tetragonal Cu2HfSc (P4/mmm) by GGA-PBEsol => electronic density of states near the Fermi level (within about 0.4 eV) 0.984 states/eV per atom
tetragonal NiFeMn(110) slab (I4mm), 8.6 Å film by GGA-PBEsol (remark: doubtful) => net spin moment 1.61 μB per atom
cubic AgAl3(111) slab (Pm-3m), 4.7 Å film by GGA-PBE => vacuum work function 4.26 eV
orthorhombic Ru7Mo (Cmm2), Mo-site Pb, 1 in 4 by MACE-MPA-0 (machine-learned potential) => substitution energy 2.42 eV
orthorhombic VLaN2F2(110) slab (Imma), 10.7 Å film by GGA-PBEsol => E_vac − E_CBM 4.01 eV
orthorhombic SiC (Imm2), neutral Si vacancy, under +2.25% of biaxial strain in the (110) plane, 32-atom cell by WC => computed HOMO-LUMO gap 0.000 eV
delta-TiN, Ti-site Nb, 6.25% Nb by r²SCAN => electronic density of states near the Fermi level (within about 0.4 eV) 0.399 states/eV per atom
HfZrN2 (P4/mmm), (110) surface, 9.0 Å film by GGA-PBE => vacuum work function 2.12 eV
orthorhombic TiSiO4 (Cmmm) by GGA-PBEsol => hole eff. mass (directional harmonic avg.) 1.782 m_0, shear modulus (VRH average) 149.6 GPa, Hill Young's modulus EH 375.8 GPa, Voigt-Reuss-Hill Poisson ratio ν_VRH 0.256, aggregate compressional wave velocity VP 10.36 km/s
monoclinic SnGeTe2 (Cm) by r²SCAN => cell parameter a 7.885 Å, b lattice parameter 4.333 Å, unit-cell edge length c 7.521 Å, theoretical density 6.086 g/cc, average nearest-neighbor distance ⟨dNN⟩ 2.880 Å, average bond length from Te to its 6 closest atoms 3.139 Å
Mg3ZnO4 (P-43m) by PBE0@PBE => computed band gap 5.20 eV
monoclinic PtSnTiSe6 (Cm), 2D slab, 2 layers by PBE+D3(BJ) => ionization potential (IP) 5.34 eV
Ti2CN (R-3m) by r²SCAN => electronic density of states near the Fermi level (within about 0.4 eV) 0.305 states/eV per atom
orthorhombic NbLiSO (Pmm2), neutral Li vacancy, 32-atom cell, from the pure elements by GGA-PBE => energy of formation 1.25 eV
SnSi2CGe2 (Imm2), (100) surface, 5.6 Å film by GGA-PBEsol (remark: doubtful: it includes the strain energy of another functional's geometry) => surface formation energy 1.23 J m⁻²
monoclinic Fe6Mn (C2/m) by GGA-PBE (remark: doubtful) => shortest interatomic distance d_min 2.400 Å
Pb2SeTe (R-3m), (11-20) surface, 6.6 Å film by BLYP => surface formation energy 0.39 J m⁻²
monoclinic AlSe (C2/m), neutral native Se interstitial, 36-atom cell by HSE06 => computed largest spacing between adjacent energy levels near the Fermi level 2.422 eV, computed HOMO-LUMO gap 2.422 eV
orthorhombic In2Ba2O5 (Ima2) by HSE06@PBE => computed band gap 2.09 eV; vs measured: optical gap = 2.94 eV (at an unstated temperature, by diffuse reflectance spectroscopy, on a polycrystal)
Ag3Al (I4/mmm), (100) surface, 8.0 Å film by GGA-PBEsol => average nearest-neighbor distance ⟨dNN⟩ 2.743 Å, film thickness t from the outermost nuclear positions 5.973 Å, shortest interatomic distance d_min 2.697 Å
rhombohedral Ga2CaAs2(11-20) slab (R-3m), 8.1 Å film by HSE06 => computed band gap 0.74 eV
cubic Ru(001) slab (Fm-3m), 9.4 Å film by GGA-PBEsol => surface formation energy 3.43 J m⁻²
CaF2-type NiSi2(111) slab, 15.6 Å film by GGA-PBEsol => vacuum work function 4.62 eV; vs measured: NiSi2 (Fm-3m): work function = 5.03 eV
orthorhombic PdPtGeSi(010) slab (Pmc21), 18.3 Å film by GGA-PBEsol => vacuum work function 4.30 eV
InPb, (010) film, about 10 Å thick ({110} on the underlying cubic axes), with Sn for the outermost In by LDA (remark: doubtful) => electronic density of states near the Fermi level (within about 0.2 eV) 0.496 states/eV per atom
cubic Li2S(111) slab, 9.9 Å film by revPBE+D3(BJ) => E_vac − E_CBM 0.89 eV
α-SnO, 2D slab, 2 layers by LDA => ionization potential (IP) 4.65 eV; vs measured: SnO (P4/nmm): ionisation energy = 4.65 eV (film, p-type, measured in air, photoelectron spectroscopy in air)
La2C2IBr, neutral La vacancy (5-fold site) in a sheet, 24-atom cell, from the pure elements by LDA (remark: doubtful: it includes the strain energy of another functional's geometry) => energy of formation 5.03 eV
trigonal Be2Cd2S3Te(11-20) slab (P3m1), 9.8 Å film by GGA-PBE => E_vac − E_CBM 3.75 eV
MoSe2, 2D slab by GGA-PBE => cell parameter a 3.319 Å, thickness between the outermost atoms 3.338 Å
monoclinic NiPd2IrGe2(010) slab (P21/m), 3.8 Å film by rVV10 => electronic density of states near the Fermi level (within about 0.2 eV) 0.750 states/eV per atom
monoclinic Sn2ZnNa6(010) slab (C2/m), 5.5 Å film by GGA-PBE => average nearest-neighbor distance ⟨dNN⟩ 2.881 Å, film thickness t from the outermost nuclear positions 3.266 Å, shortest interatomic distance d_min 2.588 Å